First-principles data

| crystal | space group | case | functional | result | expt. |
|---|---|---|---|---|---|
| Zn2Gd5As3O5 | P3m1 | (11-20) face | r2SCAN meta-GGA | surface formation energy 0.9 J/m² | - |
| α-quartz SiO2 | - | - | HSE06 hybrid DFT | theoretical minimum direct band gap 8.08 eV | SiO2 (P42/mnm): optical gap 8.75 eV (single crystal, 290 K, optical absorption threshold) |
| Hg2Pt5Ti | P4/mmm | - | r2SCAN meta-GGA | density 18.08 g cm⁻³; ΔE vs. competing phases 62 meV/atom; cohesion energy 4.72 eV/atom; total density of states (TDOS) at E_F 0.19 per eV per atom | - |
| MnTe | F-43m | - | HSE06 hybrid DFT | theoretical E_gap 2.8 eV | MnTe (zincblende, F-43m): band gap 3.2 eV (film, s-p bandgap, MBE epilayer, optical reflectance) |
| CuNaO2 | Cmcm | temperature: 300 | r²SCAN+U | lattice thermal conductivity along the c axis at 300 K (BTE, r2SCAN+U) 4.12 W/m·K | - |
| BaCe2O2Te2 | I4/mmm | - | r2SCAN meta-GGA | compression modulus 55 GPa | - |
| Si2OS3 | P-4n2 | - | r2SCAN meta-GGA | average volume per atom 23 Å^3/atom | - |
| Hf3CaS6 | C2/m | (10-1) face | r²SCAN+rVV10 | surface formation energy 0.7 J/m² | - |
| Fe5Ti2WO12 | P1 | - | r²SCAN+U | compression modulus 181 GPa | - |
| Sc3SrTe6 | C2/m | - | DFT (PBEsol) | theoretical E_gap 0.0 eV | - |
| FeGeSi | Cmce | (101) face, spin polarisation off | r2SCAN meta-GGA | surface formation energy 1.5 J/m² | - |
| ZnCu2O4 | I41/amd | temperature: 300 | r²SCAN+U | lattice thermal conductivity along the c axis at 300 K (BTE, r2SCAN+U) 7.14 W/m·K; relative increase in r²SCAN+U κ_ph at T = 300 K with isotope scattering switched off 4.3 % | - |
| CuNdCsTe3 | Cmc21 | - | r²SCAN, from the optical spectrum | free-carrier plasma frequency ω_p 1.56 eV | - |
| ZnMgSi2P4 | Pc | - | r²SCAN+rVV10 | magnetic moment 0.0 μB/atom | - |
| Sc3YB8 | P6/mmm | spin-orbit: if heavy | r2SCAN meta-GGA | electrical resistivity due to phonon scattering at 300 K in the direction of highest conductivity (r²SCAN plus any spin-orbit coupling correction) 10.06 μΩ·cm; r2SCAN electrical resistivity anisotropy ratio (max/min, including any SOC correction) 1.30; phonon contribution to the electrical resistivity at 77 K (Ziman formula) 0.45 μΩ·cm; (1/ρ)(dρ/dT) of the phonon-limited resistivity at 300 K in r2SCAN with any SOC correction 0.527 % per K; electron transport relaxation time τ_tr at 300 K (Drude model, r2SCAN, incl. any SOC correction) 16.4 fs; plasma frequency (r2SCAN, with any SOC correction) 5.23 eV | - |
| Bi4As2Se3 | P-3m1 | - | r²SCAN+rVV10 | average volume per atom 28 Å^3/atom | - |